Benchmark for Pt3Ga (P4/mbm)

Volume: expt.: 14.76 Å³/atom (diffraction) | calculated: PBE 15.35 Å³/atom; r2SCAN 14.96 Å³/atom